Simulation summary

PET-OMat-S (machine-learned potential) predicts that Ga2SeTe3Tl2 (space group Pma2) has a highest phonon frequency at q = 0 for the cell used in the calculation of 236.0 cm^-1 and a ΔE relative to the Fmm2 configuration of 1.495 meV atom⁻¹.
MACE-MPA-0 (machine-learned potential) gives AlIn2O6Sc (space group P4/mmm) a wavenumber of the lowest-lying optical phonon at the Brillouin zone centre (negative if imaginary) of -275.2 cm^-1.
r²SCAN predicts that Ca2In2O5 (space group Ima2) has an effective mass of electrons of 0.35 m_e.
GGA-PBEsol gives a sheet of BiCl4Li an orientationally averaged effective hole mass (harmonic average) of 1.134 m_e.
r²SCAN predicts that a sheet of Bi2GeTe4 (uniaxial Δa/a0 = -1%, with a the shortest lattice vector) has an effective mass of electrons of 0.12 m_e.
DFT-LDA gives NbSe8W3 (space group P-6m2) an electronic DOS in a window of about ±0.4 eV centered on the Fermi energy of 0.241 states/eV per atom.
GGA-PBE predicts that Sn3Te8Ti (space group P-3m1) has a theoretical Eg of 0.00 eV.
r2SCAN+rVV10 predicts that MoO6W (space group Pmn21) (under biaxial strain of +2% in the (010) plane) has a longest O bond length in the first coordination shell of 2.132 angstrom and a strain perpendicular to the (010) plane of -2.538 %.
GGA-PBE predicts that Ag3V (space group Pm-3m) (uniaxially strained by +1% along [111], zero transverse strain) has an average nearest-neighbor distance of 2.923 angstrom, a shortest Ag–neighbor distance in the first coordination shell of 2.923 angstrom and a longest Ag bond length in the first coordination shell of 2.943 angstrom.
As measured, unstrained C (Fd-3m) has a volume of 5.67 Å³/atom (303 K, diffraction). GGA-PBE gives C (space group Fd-3m) (under biaxial strain of +1% in the (111) plane) an atomic volume of 5.8 Å³ per atom.
GGA-PBE gives BiClMn2 (space group P3m1) (at p = 3 GPa) a net magnetization of 0.00 Bohr magnetons per atom.
GGA-PBEsol gives In4SbBi3 (space group Amm2) (-1.6% uniaxial strain along [010]) an electronic DOS in a window of about ±0.2 eV centered on the Fermi energy of 0.274 states/eV per atom, an energy relative to the unstrained structure of 0.574 meV atom⁻¹ and a uniaxial stress (+ tensile, − compressive) of -0.347 GPa.
PET-MAD-S 1.6 (machine-learned potential) gives Br2ClCuNa2 (space group P3m1) a heat of formation of -1.39 eV per atom.
GW (G0W0@LDA) predicts that BrCl2K3 (space group P-6m2) (lattice parameters set to Rb3Cl2Br values) has a theoretical Eg of 6.69 eV.
MACE-MPA-0 (machine-learned potential) predicts that V4Ni4PbSi3 (space group P-43m) has a wavenumber of the lowest-lying optical phonon at the Brillouin zone centre (negative if imaginary) of 96.31 cm^-1.
HSE06@PBE predicts that CdS3Zn2 (space group P3m1) has a theoretical min. direct gap of 2.449 eV.